Simulation summary

We ran DSH on Al2F10GePb (No. 5) and found that its calculated smallest direct gap is 8.354 eV.
When HfS8Sn2V (No. 156) (AFM stacking of FM (0001) layers) is calculated with r²SCAN+D3(BJ), the D(E) averaged from about 0.4 eV below to about 0.4 eV above EF is 0.232 states/eV per atom and the maximum site-projected spin moment is 1.464 μ_B.
We ran PET-OMat-S (machine-learned potential) on Nb2MoSe2Te4 (P3m1) (remark: doubtful: it includes the strain energy of another functional's geometry) and found that its formation energy from the elements is -0.46 eV/atom.
When Ag2CdGeSSe3 (No. 1) is calculated with DFT-HSE06, the calculated VBM–CBM gap is 1.04 eV.
When In2O3 (No. 12) (under biaxial strain of +3% in the (001) plane, other dimensions fixed) is calculated with DFT-HSE06, the calculated smallest direct gap is 1.902 eV. Experiment gives unstrained In2O3 (cubic bixbyite, Ia-3) a band gap of 2.9 eV.
We ran DFT-r2SCAN on CuF6Mn2 (No. 136) and found that its total magnetic moment per atom is 1.00 μ_B/atom.
When Ag2GeMgSe4 (No. 42) is calculated with sX-LDA (remark: doubtful: it includes the strain energy of another functional's geometry), the ΔE relative to the I-4 configuration is 22.67 meV atom⁻¹.
We ran DFT-HSE06 on AgF2H (No. 194) (under biaxial strain of +2.4% in the (0001) plane, other dimensions fixed) and found that its mean nearest-neighbour distance is 1.490 Å, its shortest bond length from F to its first coordination sphere is 1.135 Å and its longest F bond length in the first coordination shell is 1.135 Å.